Simulation summary

Calculations on Ba2ZnSbO6 [Fm-3m] with r2SCAN yield a first-neighbor distance r(Sb–O) of 1.99 angstrom, a first-neighbor distance r(Zn–O) of 2.11 angstrom and a first-neighbor distance r(Ba–O) of 2.90 angstrom.

Calculations on LaMnCoC2 [I-4m2] with r2SCAN yield an Im ε_inter at ħω = 3 eV of 11 and an Im ε_inter at ħω = 5 eV of 9.4.

With r2SCAN, we obtain for BaHgP2O7 [P-1] a principal EFG component V_zz at the Ba site of 8.11 ×10²¹ V/m², a η of the EFG at Ba of 0.46, a Ba quadrupolar coupling magnitude of 46.3 MHz and a frequency of the uppermost Ba NQR line of 23.9 MHz.

Calculations on CrAu3 [I4/mmm] with r2SCAN yield a modulus of elasticity in shear of 42.1 GPa, a modulus of elasticity in tension of 115 GPa, a Poisson's ratio of 0.36, a calculated density of 15.7 g/cc, a bulk modulus of elasticity of 141 GPa and a universal anisotropy index A^U of 0.71.

Calculations on Mg2Zn3Sn [P6_3/mmc] with r2SCAN yield a B_0 of 56 GPa.

Calculations on Mn2RuN [R3m] with r2SCAN yield a N quadrupolar coupling magnitude of 0.404 MHz and a frequency of the uppermost N NQR line of 0.347 MHz.

Calculations on MgCdS2 [P3m1] with r2SCAN yield a B_0 of 60 GPa.

With r2SCAN, we obtain for Sc4FeSb [C2/c] an elastic modulus c46 of -3.1 GPa.

Calculations on URhAl [P-62m] with r2SCAN yield a magnetic moment per atom of 0.00 Bohr magnetons per atom. In the lab, it shows a saturation moment per atom of 0.35 μB (single crystal, 2 K, SQUID magnetometry).

Calculations on Ba4TiAs4 [P4_2/nmc] with r2SCAN+rVV10 yield an electron mass m* in the basal (ab) plane of 0.81 mₑ and an electron effective mass along c of 0.55 mₑ.

Calculations on NaAuGe [Imm2] with r2SCAN yield an elastic modulus c11 of 110 GPa, an elastic modulus c12 of 32.1 GPa, an elastic modulus c13 of 65.4 GPa, an elastic modulus c22 of 78.5 GPa, an elastic modulus c23 of 39.5 GPa and an elastic modulus c33 of 104 GPa.

With r2SCAN, we obtain for RhRuS4 [P2_1/c] a principal EFG component V_zz at the Rh site of -3.59 ×10²¹ V/m², a η of the EFG at Rh of 0.38, a principal EFG component V_zz at the Ru site of -3.91 ×10²¹ V/m², a η of the EFG at Ru of 0.24, a Ru quadrupolar coupling magnitude of 43.5 MHz and a frequency of the uppermost Ru NQR line of 12.9 MHz.

With r2SCAN, we obtain for MgCr4S8 [F-43m] a solar absorptivity of the opaque material of 70 %, a luminous transmittance T_lum for a 10 nm thin film of 58 % and an interband ε_2 averaged over 800–2500 nm of 9.2.

Calculations on La9Al3N2 [P-3m1] with r2SCAN yield a μ_N of 0.03 μB.

Calculations on Mg6Pd3Ag [P2_1/m] with r2SCAN yield a volume of 17.2 Å^3/atom.

With r2SCAN+rVV10, we obtain for osmium oxypentafluoride [Pna2_1] an E_coh (SOC) of 4.00 eV per atom.